Computed values

Task: estimate the GW (G0W0@PBE) result for cubic zirconia.
Answer: calculated bandgap 4.8 eV
Experimentally, it has a band gap of 5.8 eV (cubic fluorite, indirect).

Q: What does PBE give for MgCd₂O₃ (Cmc2₁) (at the lattice parameters of MgZn₂O₃)?
A: The calculated minimum direct band gap is 0.439 eV.

Task: estimate the GFN1-xTB (tight binding) result for SiSn (Pmma).
Answer: arithmetic mean of the Voigt and Reuss shear moduli 21.27 GPa, VRH-averaged elastic modulus E 57.93 GPa, polycrystalline Poisson's ratio ν (Hill average) 0.362, theoretical Vickers hardness (H_v, empirical model) 3.212 GPa, polycrystalline P-wave velocity 4.652 km/s and polycrystalline shear wave velocity 2.167 km/s

Q: What does PBEsol give for SrTiN₂ (P4/nmm) (pressurized to 20 GPa)?
A: The volume change is -11.29 %.

Task: estimate the PBEsol result for wurtzite AlN (P63mc) (-2% uniaxial strain along [0001]).
Answer: atomic volume 10 Å^3/atom
In the lab, unstrained AlN (P63mc) shows a volume of 10.43 Å³/atom (diffraction).

Task: estimate the MACE-MPA-0 (machine-learned potential) result for NiAg₃ (P4/mmm) (-1% strain applied along the [110] axis).
Answer: lowest zone-center optical phonon frequency (negative if imaginary) 76.27 cm-1

Q: What does r2SCAN give for Li₂SbNbO₆ (R3̄)?
A: The incompressibility is 157 GPa.

Task: estimate the MACE-MPA-0+D3(BJ) (machine-learned potential) result for ScGaN2 (R-3m) (at 12 GPa).
Answer: atomic volume 10 Å^3/atom

Q: What does SevenNet-0 (machine-learned potential) give for SnSi₃ (P4̄m2) (ε_biax = +2% in the (110) plane, all other strains zero)?
A: The lowest zone-center optical phonon frequency (negative if imaginary) is 123.1 cm-1.

Q: What does EAM (force field) give for Pd₃Fe (C2/m)?
A: The incompressibility is 195 GPa.
Experimentally, Pd3Fe (atomically ordered cubic (Cu3Au type), Pm-3m) has a bulk modulus of 183 GPa (high-pressure powder neutron diffraction).

Task: estimate the LDA result for V2W3C2N3 (Pm).
Answer: ρ_calc 12.78 g/cm^3, average distance from each atom to its closest neighbor 2.107 Å, unit-cell edge length a 4.859 Å, b 2.737 Å, unit-cell parameter c 7.436 Å and lattice angle β of the conventional cell 109.0 degrees

Q: What does PBE give for rock-salt scandium arsenide (Fm3̄m) (-1% equibiaxial strain in (001))?
A: The lowest zone-center optical phonon frequency (negative if imaginary) is 228.1 cm-1.